{"formula": "K3Bi3USe8", "sg": "No. 166", "xc": "r2SCAN+rVV10", "effective mass of electrons in the (001) plane [mₑ]": 7.4, "m_e* along c [mₑ]": 22}
{"formula": "Rb2LiCeI6", "sg": "No. 225", "xc": "r2SCAN+U", "n-type DOS effective mass [mₑ]": 15, "effective density of states in the conduction band at 300 K [cm⁻³]": 1.5e+21, "energy difference from the first conduction band to the next with the same spin [eV]": 0.00, "absolute energy difference between the majority- and minority-spin conduction band edges [eV]": 0.91, "hole density-of-states effective mass [mₑ]": 20, "effective density of states in the valence band at 300 K [cm⁻³]": 2.2e+21}
{"formula": "ZrCuSiAs-type LaZnAsO", "sg": "No. 129", "measured": "band gap = 1.5 eV (tetragonal ZrCuSiAs-type, quoted from earlier work)", "xc": "HSE06", "calculated energy band gap [eV]": 1.3}
{"formula": "Sr2CoRu3Si4", "sg": "No. 115", "xc": "r²SCAN", "average Bader charge of Sr [e]": 1.39, "average Bader charge of Co [e]": -0.37, "average Bader charge of Ru [e]": -1.10, "average Bader charge of Si [e]": 0.22}
{"formula": "YMnRh2", "sg": "Fm-3m", "xc": "r²SCAN", "Y-4d N(E_F) per eV per Y atom": 0.36, "Mn-3d N(E_F) per eV per Mn atom": 0.19, "Rh-4d N(E_F) per eV per Rh atom": 0.33}
{"formula": "Ti3Rh", "sg": "No. 63", "xc": "r²SCAN", "volume per atom [Å^3/atom]": 16}
{"formula": "Zn2SiTe4", "sg": "No. 121", "xc": "r2SCAN+rVV10", "calculated energy band gap [eV]": 1.5}
{"formula": "Ta2Fe5SiB2", "sg": "P4/mbm", "xc": "r²SCAN", "Ta 5d PDOS per atom integrated over occupied states": 3.9, "barycentre of the filled part of the Ta 5d band referenced to the Fermi energy [eV]": -3.37, "Fe 3d PDOS per atom integrated over occupied states": 7.0, "barycentre of the filled part of the Fe 3d band referenced to the Fermi energy [eV]": -2.18, "Si 3p PDOS per atom integrated over occupied states": 2.9, "barycentre of the filled part of the Si 3p band referenced to the Fermi energy [eV]": -4.61}